DFT results

ordered Rb1.5Na0.5BeF4 [P-3m1] was studied in r2SCAN, where its a equals 5.722 Å and its lattice constant c equals 7.453 Å. Experimentally, it has a = 5.805, c = 7.556 Å (diffraction).
Au on the Pd site in Sc4PdNi3 [R-3m] (1 out of 4) was studied in r2SCAN, where its a equals 4.516 Å, its lattice constant c equals 22.15 Å, its doped-site bond distance d_avg, averaged over the 14 nearest neighbours equals 2.992 Å and its relative change in volume per atom equals 0.638 %.
Na on the Ca site in Ca2FePbO6 [P2_1/c] (1 out of 8) was studied in HSE06 (remark: not the ground state), where its a equals 5.435 Å, its cell length b equals 5.706 Å, its lattice constant c equals 9.428 Å, its doped-site bond distance d_avg, averaged over the 8 nearest neighbours equals 2.599 Å and its relative change in volume per atom equals -1.543 %.
Vanadium on the Pd site in TaPd2 [Immm] (1 out of 18) was studied in r2SCAN, where its a equals 2.861 Å, its cell length b equals 3.864 Å, its lattice constant c equals 8.457 Å, its doped-site bond distance d_avg, averaged over the 12 nearest neighbours equals 2.801 Å and its relative change in volume per atom equals 0.336 %.
ZnSeO3 [Pnma] was studied in r2SCAN, where its a equals 5.929 Å, its cell length b equals 7.658 Å and its lattice constant c equals 5.046 Å. In the lab, it shows a = 5.921, b = 7.665, c = 5.038 Å (295 K, powder XRD, on the paper's own axes).
Bi substituting for Se (site 1 of 6) in MgCd2Se3 [P1] (1 in 12) was studied in r2SCAN, where its a equals 4.328 Å, its cell length b equals 7.423 Å, its lattice constant c equals 11.54 Å, its doped-site bond distance d_avg, averaged over the 4 nearest neighbours equals 2.833 Å and its relative change in volume per atom equals 2.535 %.
Within r2SCAN, LiSrCrF6 [P312] is found to have an a of 5.142 Å and a lattice constant c of 5.236 Å.
Within PBEsol, Ag3AuSe2 [R32] is found to have an a of 7.264 Å, a lattice constant c of 8.392 Å, a ρ of 8.814 g cm⁻³, an average nearest-neighbor distance of 2.624 Å and a shortest nearest-neighbor distance of 2.480 Å. Measurements on Ag3AuSe2 (fischesserite, I4132) find a density of 9.05 g/cm³ (calculated from X-ray cell).
Cl substituting for Te in Cd2SeTe [P3m1] (1 in 9) was studied in r2SCAN, where its a equals 4.488 Å, its lattice constant c equals 7.366 Å, its doped-site bond distance d_avg, averaged over the 4 nearest neighbours equals 2.931 Å and its relative change in volume per atom equals 0.401 %.
Mo2Rh5Co [Amm2] was studied in r2SCAN, where its a equals 4.318 Å, its cell length b equals 5.420 Å and its lattice constant c equals 9.376 Å.
Li3PO4 [I-42m] was studied in PBEsol, where its a equals 4.328 Å, its lattice constant c equals 8.222 Å, its ρ equals 2.497 g cm⁻³, its average nearest-neighbor distance equals 1.706 Å and its nearest-neighbor distance averaged over O atoms equals 1.555 Å. In experiments on Li3PO4 (lithiophosphate, Pmn21), the density is 2.48 g/cm³ (X-ray).
Within r2SCAN, Al on the Ga site in Ti4Ru5Ga [P4/mmm] (1 out of 4) is found to have an a of 3.063 Å, a lattice constant c of 15.16 Å, a doped-site bond distance d_avg, averaged over the 14 nearest neighbours of 2.799 Å and a relative change in volume per atom of -0.058 %.
Nb substituting for V in MgCu2V2O8 [C2/m] (1 in 4) was studied in PBEsol (remark: not the ground state), where its a equals 10.12 Å, its cell length b equals 5.739 Å, its lattice constant c equals 6.091 Å, its doped-site bond distance d_avg, averaged over the 4 nearest neighbours equals 1.910 Å and its relative change in volume per atom equals 1.775 %.
Si substituting for B in GaAlBN3 [P21] (1 in 6) was studied in r2SCAN, where its a equals 5.145 Å, its cell length b equals 4.807 Å, its lattice constant c equals 5.167 Å, its doped-site bond distance d_avg, averaged over the 4 nearest neighbours equals 1.752 Å and its relative change in volume per atom equals 3.089 %.
Within HSE06, YWN3 [C2/m] is found to have an a of 13.71 Å, a cell length b of 3.536 Å, a lattice constant c of 5.905 Å, a ρ of 7.316 g cm⁻³, an average nearest-neighbor distance of 1.943 Å and a ∠(a, c) of the conventional cell of 92.89 °.
Within r2SCAN, rutile WO2 [P4_2/mnm] is found to have an a of 4.981 Å, a lattice constant c of 2.683 Å, a ρ of 10.77 g cm⁻³, an average nearest-neighbor distance of 1.969 Å and a shortest nearest-neighbor distance of 1.969 Å. In experiments on WO2 (P21/c), the density is 11.05 g/cm³.